Ti2Sn (P63/mmc) was studied in r2SCAN-L, where its DOS near EF (about ±0.4 eV) equals 0.888 states/eV per atom.
Within rigid-ion Morse (force field), SrCaO2 (P-3m1) (3/3 SL) is found to have a G_Hill of 51.85 GPa, a Young's modulus E in the Hill approximation of 131.7 GPa, a νH of 0.270, a vL (polycrystal) of 6.141 km/s, a transverse sound velocity vt of the polycrystalline aggregate of 3.448 km/s and a Debye temperature from elastic constants of 461.1 K.
Within PET-OMat-S (machine-learned potential), Cu4SnGeS2Te4 (Pmm2) (1/1 SL) is found to have a bulk modulus K of 52 GPa.
Within SCAN+rVV10, VRh (P4/mmm) is found to have a cell volume per atom of 13.2 A^3/atom. In experiments on it, the volume is 13.58 Å³/atom (diffraction).
Within PET-MAD-S 1.6 (machine-learned potential), LaLuV2O8 (P2/c) (2/2 SL) is found to have a bulk modulus K of 115 GPa.
Cs5KAs2 (P-6m2) was studied in TM, where its DOS near EF (about ±0.4 eV) equals 0.582 states/eV per atom.
Within GGA-PBEsol, AlB2 (P6/mmm) is found to have a cell parameter a of 2.998 Å, a lattice constant c of 3.260 Å, a mass per unit volume of 3.181 g/cm^3, an average nearest-neighbor distance of 1.946 Å and an Al–neighbour distance averaged over the 12 closest atoms of 2.377 Å. In experiments on it, a = 3.006, c = 3.247 Å (AlB2 type) and the density is 3.19 g/cm³ (hexagonal, X-ray).
MnCoFe2 (P4/mmm) (1 + 1 superlattice) was studied in LDA (remark: doubtful: it includes the strain energy of another functional's geometry), where its E_f equals 0.10 eV/atom.
Within PBEsol+DMFT, HgRu2P (Cmcm) is found to have a maximum long-time d-shell magnetic moment in the paramagnetic phase of 0.179 μB, a max. d-shell μ_inst of 1.458 μB and a m*/m_band of 1.274.
CoNiCuAl3 (Pmmm) (1 + 1 superlattice) was studied in SevenNet-0 (machine-learned potential), where its E_f equals -0.52 eV/atom.
Within GGA-PBEsol, Ag2Sb2TeSe (P21/c) (2/2 SL) is found to have an E_f of -0.01 eV/atom.
MnCr (P4/nmm) (2 + 2 superlattice) was studied in GGA-PBEsol, where its DOS near EF (about ±0.4 eV) equals 1.328 states/eV per atom.
Within TPSSh, Ag2AlGaO4 (P-3m1) (1 + 1 superlattice) is found to have a theoretical VBM–CBM gap of 1.93 eV.
Within r²SCAN, LaYMnRh2 (Pmmn) (2/2 SL) is found to have a cell volume per atom of 21.4 A^3/atom.
SnMoO4 (I41md) was studied in GGA-PBEsol, where its E_f equals -1.79 eV/atom.
Within rVV10, Sc8FeRuCo2 (P422) (1/1 SL) is found to have a theoretical VBM–CBM gap of 0.00 eV.